DFT results

| Crystal | Space group | System | Method | Remark | Computed smallest direct gap [eV] | measured |
|---|---|---|---|---|---|---|
| trigonal Cu2InScO4 | P-31m, No. 162 | [0001] axis strained uniaxially by -1.5% | GGA-PBE | - | 1.311 | - |
| ZrSi5Ge6 | P3m1 | - | HSEsol | - | 1.041 | - |
| tetragonal BaBiO2Br | I4mm, No. 107 | [110] axis strained uniaxially by +2% | GW (G0W0@PBE) | - | 3.067 | - |
| ZnSnPAs | Pmm2 | +1% uniaxial strain along [010] | revPBE+D3(BJ) | - | 0.159 | - |
| rock-salt PbTe | - | - | GW (G0W0@PBE) | - | 1.015 | smallest direct gap 0.32 eV (rocksalt, 300 K) |
| rhombohedral PbMgSe2 | R3m, No. 160 | - | DFT-LDA | - | 1.707 | - |
| tetragonal Sc2In2AlN5 | I4mm, No. 107 | - | GGA-PBEsol | - | 0.458 | - |
| berthierite (FeSb2S4) | - | at 2 GPa | HSEsol | - | 1.839 | - |
| monoclinic Hf2GeSiO8 | Pm, No. 6 | strained +1.5% in shear between [001] and [010] | HSE06@PBE | - | 4.467 | - |
| W2MoTe2SSe3 | - | ultrathin sheet | SCAN | - | 1.439 | - |
| orthorhombic KBiSn2O6 | Amm2, No. 38 | at 8 GPa | GW (G0W0@PBE) | - | 4.490 | - |
| hexagonal YScO3 | P63/mmc, No. 194 | - | HSE06 hybrid DFT | - | 4.894 | - |
| tetragonal K2TaNbO6 | P4/mmm, No. 123 | - | r2SCAN meta-GGA | - | 2.190 | - |
| triclinic Zn4SnGeSi2N8 | P1, No. 1 | (001) plane strained biaxially by -3%, remaining dimensions unchanged | GGA-PBE | - | 2.286 | - |
| monoclinic Li2TaNbO6 | C2, No. 5 | -1% (100) biaxial strain | HSE06@PBE | - | 5.660 | - |
| trigonal ordered HfS1.5Se0.5 | P3m1, No. 156 | at 8 GPa | HSEsol | doubtful: the step to a band edge, which was taken from another method's bands, may not hold here | 1.815 | - |
| trigonal Mg3Sb2 | P-3m1, No. 164 | - | PBEsol0 | - | 2.357 | - |
| wurtzite SiC | - | - | GGA-PBE | - | 3.942 | SiC (cubic, F-43m): smallest direct gap 6.0 eV (300 K) |
| orthorhombic Pd3Nb2Se8 | Pbam, No. 55 | at 1.5 GPa | HSE06@PBE | - | 0.981 | - |
| Mg4PBr5 | P-62m | on the lattice of Mg4PCl5 | PBE0@PBE | - | 4.508 | - |
| tetragonal ordered Mg0.75Zn0.25S | P4/mmm, No. 123 | at 6 GPa | HSE06 hybrid DFT | - | 2.918 | - |
| tetragonal Cs2SnGeBr6 | P4/mmm, No. 123 | - | GGA-PBE | - | 0.478 | Cs2SnGeBr6 (alloy, Pm-3m): band gap 1.9 eV (diffuse reflectance) |
| cubic HfSiO4 | F-43m, No. 216 | (001) plane strained biaxially by -2.4%, remaining dimensions unchanged | GGA-PBEsol | - | 5.297 | - |
| BiPb2TaO6 | Pmm2 | - | GGA-PBEsol | - | 1.615 | - |